DFT results

In experiments on CuGaO2 (delafossite, R-3m), the bulk modulus is 202 GPa (powder). At the SevenNet-0 (machine-learned potential) level, trigonal CuGaO₂ [P3m1, #156] shows a compression modulus of 112 GPa.

According to DFT (PBEsol), monoclinic Hf₂Zr₃VN₆ [C2, #5] (-1.5% strain applied along the [010] axis) has an electronic DOS in a window of about ±0.4 eV centered on the Fermi energy of 0.384 states/eV per atom, an energy relative to the unstrained structure of 2.686 meV atom⁻¹ and a tension-positive uniaxial stress of -5.219 GPa.

At the HSE06 hybrid DFT level, orthorhombic GeSi₃O₈ [Cmmm, #65] shows a calculated electronic band gap of 6.00 eV.

According to PBE+U, orthorhombic GdOF [Fddd, #70] has an a of 7.583 Å, a cell length b of 8.983 Å and a lattice parameter c of 11.00 Å.

At the DFT (PBEsol) level, a nanosheet of ZrTe₂ shows an E_vac − E_F of 4.89 eV.

At the vdW-DF-cx level, monoclinic GaAlP₂ [Cm, #8] shows an electron effective mass m* of 0.30 m_0.

Measurements on Ru2Si3 (P-4c2) find a band gap of 0.44 eV (tetragonal (high-temperature), high-temperature phase, from resistivity, resistivity vs temperature). At the HSE06 hybrid DFT level, tetragonal Ru₂Si₃ [P4̄c2, #116] shows a calculated lowest direct bandgap of 0.925 eV.

According to r2SCAN meta-GGA, CaCu5-type LaNi₅ has an electronic DOS in a window of about ±0.2 eV centered on the Fermi energy of 0.686 states/eV per atom, a spin polarisation near the Fermi level of -55.60 % and a maximum spin magnetic moment on a single atom of 0.424 μB.

According to DFT (PBE), Pt6Ge2Si [P-6] has an electronic DOS in a window of about ±0.2 eV centered on the Fermi energy of 0.211 states/eV per atom.

According to DFT (PBE), tetragonal Ca₂BiTaO₆ [P4/mmm, #123] has a ρ of 6.164 g/cc, a mean NN distance of 2.227 Å, an a of 4.242 Å, a lattice parameter c of 8.472 Å and an average Ca-site bond length (12 nearest neighbors) of 3.003 Å.

At the r2SCAN meta-GGA level, TiGeSi2O8 [P3m1] shows a calculated electronic band gap of 4.91 eV.

At the DFT (PBE) level, hexagonal CdIn₂GeO₆ [P6̄m2, #187] (4 GPa) shows an electronic DOS in a window of about ±0.2 eV centered on the Fermi energy of 0.087 states/eV per atom.

Measurements on TiO2 (C2/m) find a band gap of 3.0 eV (TiO2 (B), n-type). According to GFN1-xTB (tight binding), TiO₂(B) [C2/m, #12] has a calculated electronic band gap of 2.09 eV.

In experiments on HfNCl (R-3m), the smallest direct gap is 4.0 eV (powder, optical spectroscopy). At the r²SCAN+rVV10 level, HfNCl [R-3m] shows a calculated lowest direct bandgap of 2.873 eV.

At the PET-OMAD-S+D3(BJ) (machine-learned potential) level, rhombohedral In₂GaAlS₆ [R3, #146] shows a mean atomic volume of 19.0 Å^3/atom.

According to optB88-vdW, trigonal Re₃NbS₅Se₃ [P3m1, #156] has an electronic DOS in a window of about ±0.4 eV centered on the Fermi energy of 0.800 states/eV per atom.

At the DFT (PBEsol) level, orthorhombic Mg₄H₇F [Amm2, #38] shows an electron effective mass m* of 0.45 m_0.

According to DFT-LDA, rhombohedral InAlPAs [R3m, #160] has a formation energy per atom of -0.37 eV/atom.

At the MACE-MPA-0 (machine-learned potential) level, tetragonal WMoGe₂Si₂ [P4/mmm, #123] shows a compression modulus of 202 GPa.

At the MEAM (force field) level, L12 Pd₃Fe (-2.4% (001) biaxial strain) shows an energy relative to the unstrained structure of 8.717 meV atom⁻¹ and an average in-plane stress (σ_xx + σ_yy)/2 (tensile > 0) of -4.315 GPa.

As measured, SrTe (Fm-3m) has a smallest direct gap of 3.6 eV (optical spectroscopy). At the PBE0@PBE level, rock-salt SrTe shows a calculated electronic band gap of 3.22 eV.

At the DFT (PBE) level, hexagonal Ir₃Ni₃GeSi₂ [P6̄, #174] (-0.75% (0001) biaxial strain) shows an electronic DOS in a window of about ±0.2 eV centered on the Fermi energy of 0.546 states/eV per atom, an energy relative to the unstrained structure of 1.010 meV atom⁻¹ and an average in-plane stress (σ_xx + σ_yy)/2 (tensile > 0) of -1.794 GPa.

According to PET-OMAD-S (machine-learned potential), a nanosheet of InGaSe₂ (+0.8% uniaxial strain along the shortest lattice vector) has an energy relative to the unstrained structure of 0.290 meV atom⁻¹ and a σ_2D (uniaxial, tensile positive) of 0.383 N/m.

At the DFT (PBEsol) level, hexagonal Ta₃Ir₃Ge₂Si [P6̄, #174] shows a DOS(E_F) of 0.907 states/eV per atom.

At the DFT (PBEsol) level, cubic AuAl₂ [Fm3̄m, #225] (at the lattice parameters of AuIn₂) shows an elastic stiffness coefficient c44 of 27.77 GPa, a direction-averaged Drude plasma frequency of 6.777 eV, a bulk resistivity × MFP, directional mean of 11.80 10⁻¹⁶ Ω m², a Poisson's ratio (Voigt–Reuss–Hill average) of -0.018, a polycrystalline longitudinal elastic wave velocity v_l of 2.741 km/s and a v_t (polycrystal) of 1.955 km/s.

At the r2SCAN meta-GGA level, orthorhombic ScInAlN₃ [Imm2, #44] shows an electron effective mass m* of 0.56 m_0.

At the HSEsol level, cubic perovskite CsCaCl₃ [Pm3̄m, #221] (+1.5% (110) biaxial strain) shows a calculated electronic band gap of 6.41 eV.

At the DFT-LDA level, AuAg2PdIn [R3m] (-1.2% biaxial strain in the (0001) plane) shows an electronic DOS in a window of about ±0.2 eV centered on the Fermi energy of 0.309 states/eV per atom.

At the DFT (PBEsol) level, tetragonal Zn₂HgSeTe₂ [I4̄m2, #119] shows a compression modulus of 51 GPa.

According to PET-OMat-S (machine-learned potential), trigonal TiNb₂Mo₃N₆ [P3m1, #156] (applied [112̄0]–[11̄00] shear of +2.25%) has an energy relative to the unstrained structure of 2.391 meV atom⁻¹ and a shear stress σ_s of 3.297 GPa.

According to DFT (PBEsol), LiCo2O3 [C2/c] has a first-shell ⟨d⟩ at the Co site of 1.991 Å.

When HfTiO4 (orthorhombic, Pbcn) is measured, the optical gap is 3.42 eV (film, as deposited, indirect allowed transition, XPS Hf:Ti 0.48:0.52, optical absorption). According to HSE06 hybrid DFT, tetragonal HfTiO₄ [I4₁md, #109] (+2.25% (001) biaxial strain) has a calculated electronic band gap of 3.90 eV.